[PBEsol] Pb2ZrSnO6 [Cm], +1.2% biaxial strain in the (001) plane: lattice parameter a = 8.375 Å, cell parameter along the b axis = 8.302 Å, unit-cell edge length c = 4.119 Å, mass per unit volume = 8.354 g/cm^3, mean nearest-neighbour (NN) spacing = 2.111 Å, minimum first-shell distance around O = 2.008 Å
[rev-vdW-DF2] trigonal Ge₂SbAuTe₅ [P3m1, #156], under biaxial strain of -2% in the (0001) plane: lattice parameter a = 4.160 Å, unit-cell edge length c = 16.36 Å, mass per unit volume = 7.464 g/cm^3, mean nearest-neighbour (NN) spacing = 2.924 Å, minimum first-shell distance around Ge = 2.923 Å, first-shell Ge bond distance (max.) = 2.998 Å
[PBEsol] ScCu3In2O6 [C2/m], +1.2% biaxial strain in the (001) plane: lattice parameter a = 17.27 Å, cell parameter along the b axis = 3.314 Å, unit-cell edge length c = 5.996 Å, mass per unit volume = 5.722 g/cm^3, mean nearest-neighbour (NN) spacing = 1.906 Å, minimum first-shell distance around Cu = 1.815 Å
[PBEsol] rhombohedral Li₂SbNbO₆ [R3̄, #148], uniaxial strain ε = +1% along [112̄0]: lattice parameter a = 5.158 Å, unit-cell edge length c = 13.68 Å, mass per unit volume = 5.102 g/cm^3, mean nearest-neighbour (NN) spacing = 1.976 Å, minimum first-shell distance around Nb = 1.978 Å, first-shell Nb bond distance (max.) = 1.984 Å
[r2SCAN] trigonal NbTi₂W₃N₆ [P3m1, #156]: lattice parameter a = 2.872 Å, unit-cell edge length c = 16.94 Å, mass per unit volume = 11.31 g/cm^3, mean nearest-neighbour (NN) spacing = 2.165 Å, minimum first-shell distance around Ti = 2.127 Å, first-shell Ti bond distance (max.) = 2.130 Å
[PBE] alpha-pentatantalum trisilicide, under biaxial strain of -3% in the (110) plane: lattice parameter a = 6.530 Å, unit-cell edge length c = 11.57 Å, mass per unit volume = 13.33 g/cm^3, mean nearest-neighbour (NN) spacing = 2.534 Å, minimum first-shell distance around Ta = 2.522 Å, first-shell Ta bond distance (max.) = 3.152 Å [lab value: unstrained Ta5Si3 (I4/mcm): a = 6.516, c = 11.873 Å (experimental value quoted from Jiang and Junru 1988), density 13.401 g/cm³ (X-ray)]
[rev-vdW-DF2] trigonal Ge₂SbGaTe₅ [P3m1, #156], under biaxial strain of +1.2% in the (0001) plane: lattice parameter a = 4.245 Å, unit-cell edge length c = 16.53 Å, mass per unit volume = 6.272 g/cm^3, mean nearest-neighbour (NN) spacing = 2.941 Å, minimum first-shell distance around Sb = 3.012 Å, first-shell Sb bond distance (max.) = 3.199 Å
[PBE] cubic CsSnBr3 [Pm-3m]: lattice parameter a = 5.910 Å, mass per unit volume = 3.952 g/cm^3, mean nearest-neighbour (NN) spacing = 3.200 Å, minimum first-shell distance around Cs = 4.179 Å, first-shell Cs bond distance (max.) = 4.179 Å [lab value: a = 5.803 Å (cubic perovskite, 300 K, powder XRD)]
[PBE] tetragonal strontium nickel tungstate, at a pressure of 10 GPa: lattice parameter a = 5.475 Å, unit-cell edge length c = 7.884 Å, mass per unit volume = 7.220 g/cm^3, mean nearest-neighbour (NN) spacing = 2.055 Å, average nearest-neighbor distance at the 6-coordinate Ni site = 2.009 Å [lab value: Sr2NiWO6 (I4/m) at ambient pressure: a = 5.557, c = 7.913 Å (diffraction); Sr2NiWO6 (tetragonal double perovskite, I4/m): density 6.97 g/cm³ (powder, nanostructure, 292 K, X-ray density, nanocrystalline, 49 nm crystallites, XRD Rietveld refinement)]
[LDA] orthorhombic ordered Zr₀.₅Ti₀.₅Si [Pmc2₁, #26]: lattice parameter a = 3.678 Å, cell parameter along the b axis = 5.111 Å, unit-cell edge length c = 6.699 Å, mass per unit volume = 5.150 g/cm^3, mean nearest-neighbour (NN) spacing = 2.515 Å, minimum first-shell distance around Zr = 2.614 Å
[PBEsol] orthorhombic TiSi (titanium monosilicide) [Cmmm, #65], under biaxial strain of -3% in the (001) plane: lattice parameter a = 3.513 Å, cell parameter along the b axis = 3.989 Å, unit-cell edge length c = 3.888 Å, mass per unit volume = 4.630 g/cm^3, mean nearest-neighbour (NN) spacing = 2.620 Å, minimum first-shell distance around Ti = 2.620 Å [lab value: unstrained TiSi (yeite, FeB type, Pnma): density 4.24 g/cm³ (single crystal, calculated from EBSD cell and empirical formula)]
[PBE] Pb2ZrTiO6 [Amm2], +2% uniaxial strain along [010]: lattice parameter a = 4.035 Å, cell parameter along the b axis = 8.189 Å, unit-cell edge length c = 8.630 Å, mass per unit volume = 7.564 g/cm^3, mean nearest-neighbour (NN) spacing = 2.048 Å, minimum first-shell distance around Pb = 2.454 Å
[PBEsol] rhombohedral Bi₂RuFeO₆ [R3, #146], under biaxial strain of +0.5% in the (0001) plane: lattice parameter a = 5.646 Å, unit-cell edge length c = 13.17 Å, mass per unit volume = 9.191 g/cm^3, mean nearest-neighbour (NN) spacing = 2.074 Å, minimum first-shell distance around Fe = 1.979 Å, first-shell Fe bond distance (max.) = 2.104 Å
[PBE] orthorhombic Ta₂O₅ (tantalum pentoxide) [Pmm2, #25], under biaxial strain of +2% in the (100) plane: lattice parameter a = 3.853 Å, cell parameter along the b axis = 7.565 Å, unit-cell edge length c = 6.356 Å, mass per unit volume = 7.923 g/cm^3, mean nearest-neighbour (NN) spacing = 1.950 Å, minimum first-shell distance around O = 1.919 Å [lab value: unstrained Ta2O5 (phase not stated): density 7.93 g/cm³ (298 K)]
[PBEsol] tetragonal Sr₂ZrSnO₆ [I4/m, #87], uniaxial strain ε = -0.8% along [001]: lattice parameter a = 5.733 Å, unit-cell edge length c = 8.192 Å, mass per unit volume = 5.934 g/cm^3, mean nearest-neighbour (NN) spacing = 2.163 Å, minimum first-shell distance around Sn = 2.040 Å, first-shell Sn bond distance (max.) = 2.065 Å
[PBEsol] orthorhombic BaVO₂S [Pmm2, #25], uniaxial strain ε = +2.25% along [010]: lattice parameter a = 3.713 Å, cell parameter along the b axis = 4.593 Å, unit-cell edge length c = 4.969 Å, mass per unit volume = 4.944 g/cm^3, mean nearest-neighbour (NN) spacing = 2.134 Å, minimum first-shell distance around S = 2.365 Å
[PBE] rhombohedral InGaAl₃N₅ [R3m, #160], under biaxial strain of -1% in the (0001) plane: lattice parameter a = 3.184 Å, unit-cell edge length c = 39.94 Å, mass per unit volume = 4.765 g/cm^3, mean nearest-neighbour (NN) spacing = 1.924 Å, minimum first-shell distance around N = 1.869 Å, first-shell N bond distance (max.) = 2.083 Å
[PBE+D3(BJ)] TaNb3S4Se4 [P3m1], +2.4% biaxial strain in the (0001) plane: lattice parameter a = 3.445 Å, unit-cell edge length c = 24.13 Å, mass per unit volume = 6.052 g/cm^3, mean nearest-neighbour (NN) spacing = 2.536 Å, minimum first-shell distance around Se = 2.597 Å, first-shell Se bond distance (max.) = 2.623 Å
[r2SCAN] 8H-zinc sulfide [P6₃mc, #186], under biaxial strain of -0.8% in the (0001) plane: lattice parameter a = 3.779 Å, unit-cell edge length c = 25.02 Å, mass per unit volume = 4.184 g/cm^3, mean nearest-neighbour (NN) spacing = 2.323 Å, minimum first-shell distance around Zn = 2.323 Å, first-shell Zn bond distance (max.) = 2.331 Å [lab value: unstrained ZnS (8H, P63mc): a = 3.82, c = 24.96 Å; unstrained ZnS (phase not stated): density 4.1 g/cm³]
[r2SCAN] rhombohedral ordered Ta₀.₅Nb₀.₅Si [R3̄m, #166], at a pressure of 12 GPa: lattice parameter a = 3.555 Å, unit-cell edge length c = 17.36 Å, mass per unit volume = 8.649 g/cm^3, mean nearest-neighbour (NN) spacing = 2.511 Å, minimum first-shell distance around Si = 2.511 Å, first-shell Si bond distance (max.) = 2.512 Å
[r2SCAN] monoclinic TaNbO₅ [P2/m, #10], under biaxial strain of -1% in the (100) plane: lattice parameter a = 6.264 Å, cell parameter along the b axis = 3.750 Å, unit-cell edge length c = 7.267 Å, mass per unit volume = 6.885 g/cm^3, mean nearest-neighbour (NN) spacing = 1.940 Å, minimum first-shell distance around O = 1.911 Å
[PBEsol] VSnS₄, nanosheet: lattice parameter a = 3.403 Å, cell parameter along the b axis = 6.224 Å, mean nearest-neighbour (NN) spacing = 2.395 Å, thickness between the outermost atoms = 2.864 Å, minimum first-shell distance around V = 2.354 Å, first-shell V bond distance (max.) = 2.380 Å
[r2SCAN] hexagonal CaHgGeSb₂ [P6̄m2, #187], under biaxial strain of -2.4% in the (0001) plane: lattice parameter a = 4.439 Å, unit-cell edge length c = 18.21 Å, mass per unit volume = 5.953 g/cm^3, mean nearest-neighbour (NN) spacing = 2.874 Å, minimum first-shell distance around Hg = 2.774 Å, first-shell Hg bond distance (max.) = 2.818 Å
[PBE+D3(BJ)] trigonal ordered GaSe₀.₇₅S₀.₂₅ [P3m1, #156]: lattice parameter a = 3.737 Å, unit-cell edge length c = 15.73 Å, mass per unit volume = 4.780 g/cm^3, mean nearest-neighbour (NN) spacing = 2.444 Å, minimum first-shell distance around Ga = 2.394 Å, first-shell Ga bond distance (max.) = 2.472 Å